Computed values

* anatase TiO₂, start: r²SCAN: G₀W₀@r2SCAN minimum direct G0W0 band gap (r2SCAN starting point) 4.08 eV, difference between the direct and fundamental band gaps (G0W0 from r2SCAN) 0.34 eV; vs experiment: smallest direct gap 3.5 eV (anatase)
* BeSi₄O₉ (P1̄), start: r²SCAN: G₀W₀@r2SCAN minimum direct G0W0 band gap (r2SCAN starting point) 9.70 eV, difference between the direct and fundamental band gaps (G0W0 from r2SCAN) 0.17 eV
* CsNa2BO3 (Pmmn): G₀W₀@r2SCAN minimum direct G0W0 band gap (r2SCAN starting point) 4.91 eV, difference between the direct and fundamental band gaps (G0W0 from r2SCAN) 0.00 eV
* monoclinic ScOF, start: r²SCAN: G₀W₀@r2SCAN minimum direct G0W0 band gap (r2SCAN starting point) 7.58 eV, difference between the direct and fundamental band gaps (G0W0 from r2SCAN) 0.12 eV
* SmZrO₂N (Pmn2₁): G₀W₀@r2SCAN (remark: 4f levels left out) minimum direct G0W0 band gap (r2SCAN starting point) 4.09 eV, difference between the direct and fundamental band gaps (G0W0 from r2SCAN) 0.06 eV
* zinc blende MgTe, start: r²SCAN: G₀W₀@r2SCAN minimum direct G0W0 band gap (r2SCAN starting point) 4.13 eV, difference between the direct and fundamental band gaps (G0W0 from r2SCAN) 0.00 eV; vs experiment: band gap 3.5 eV (quoted in the Experimental column of Table 1)
* In(SeO₄)(OH) (P1̄), start: r²SCAN: G₀W₀@r2SCAN minimum direct G0W0 band gap (r2SCAN starting point) 6.08 eV, difference between the direct and fundamental band gaps (G0W0 from r2SCAN) 0.00 eV
* orthorhombic CaHfO3 (Pnma), start: r²SCAN: G₀W₀@r2SCAN minimum direct G0W0 band gap (r2SCAN starting point) 6.92 eV, difference between the direct and fundamental band gaps (G0W0 from r2SCAN) 0.00 eV
* PtSiS (P2₁3), start: r²SCAN: G₀W₀@r2SCAN minimum direct G0W0 band gap (r2SCAN starting point) 2.22 eV, difference between the direct and fundamental band gaps (G0W0 from r2SCAN) 0.24 eV
* tetragonal BaWO₄: G₀W₀@r2SCAN minimum direct G0W0 band gap (r2SCAN starting point) 7.42 eV, difference between the direct and fundamental band gaps (G0W0 from r2SCAN) 0.06 eV
* SnNbO₃F (Pna2₁), start: r²SCAN: G₀W₀@r2SCAN minimum direct G0W0 band gap (r2SCAN starting point) 4.06 eV, difference between the direct and fundamental band gaps (G0W0 from r2SCAN) 0.07 eV
* BaRh₂Se₄ (P2₁/m), start: r²SCAN: G₀W₀@r2SCAN minimum direct G0W0 band gap (r2SCAN starting point) 1.63 eV, difference between the direct and fundamental band gaps (G0W0 from r2SCAN) 0.13 eV